When unstrained Ba1 Fe4 O7 (P63/m) is measured, the volume is 13.27 Å³/atom (diffraction). Within r²SCAN, Ba1 Fe4 O7 [#176] (+1.5% uniaxial deformation along [1-100]) (remark: not the ground state) is found to have a volume of 13.5 Å³/atom.

Al1 B1 Mn1 [#65] was studied in PBEsol, where its volume equals 10.8 Å³/atom.

Within optB88-vdW, Ge1 Ni2 [#194] is found to have a volume of 12.1 Å³/atom.

Pt3ZrTeSe7 [P3m1] was studied in rev-vdW-DF2, where its volume equals 22.5 Å³/atom.

Within SevenNet-0 (machine-learned potential), Co5 Mo1 Ru1 Ta1 [#25] is found to have a volume of 12.5 Å³/atom.

Within PET-MAD-S 1.6 (machine-learned potential), Cl4 Cs1 H2 K1 [#97] is found to have a volume of 27.3 Å³/atom.

Pt2 S2 Se4 Sn1 [#164] was studied in rev-vdW-DF2, where its volume equals 21.6 Å³/atom.

Within r2SCAN+rVV10, Cd2SeTe [Pmmn] is found to have a volume of 25.4 Å³/atom.

Al3 As7 B2 In2 [#160] was studied in GFN1-xTB (tight binding), where its volume equals 20.3 Å³/atom.

Within MACE-MPA-0+D3(BJ) (machine-learned potential), Ge2 O8 Si1 Ti1 [#47] is found to have a volume of 9.3 Å³/atom.

Mo1 Nb2 Se4 Te2 [#156] was studied in r2SCAN+rVV10, where its volume equals 24.2 Å³/atom.

Al1 Ge1 Mn6 [#187] was studied in r2SCAN+rVV10 (remark: not the ground state), where its volume equals 13.8 Å³/atom.